We ran PBEsol on δ′-niobium(III) nitride ((0001) in-plane biaxial strain of +0.8%) and found that its atomic volume is 11 A^3/atom. In experiments on unstrained NbN (P63/mmc), the volume is 10.55 Å³/atom (diffraction). We ran PET-MAD-S 1.6 (machine-learned potential) on HfN2Zr (P4/mmm) and found that its atomic volume is 12 A^3/atom. When F4KNaNi (P4/mmm) is calculated with PBE+U, the atomic volume is 15 A^3/atom. We ran PET-OMat-S (machine-learned potential) on Ag5CuSn2 (Pmm2) and found that its atomic volume is 19 A^3/atom. When WMoSe2Te2 (P3m1) (at 1.5 GPa) is calculated with optB88-vdW, the atomic volume is 23 A^3/atom. We ran AM05 on Al4P3Sb (P-43m) (under uniaxial strain of +2% in the [001] direction) and found that its atomic volume is 23 A^3/atom. We ran PBE+D3(BJ) on Hf2S6Zr (C2/m) ((001) in-plane biaxial strain of -1.5%) and found that its atomic volume is 21 A^3/atom. When brizziite (sodium metaantimonate) ((0001) in-plane biaxial strain of +1.2%) is calculated with revPBE, the atomic volume is 15 A^3/atom. As measured, unstrained NaSbO3 (R-3) has a volume of 12.92 Å³/atom (diffraction).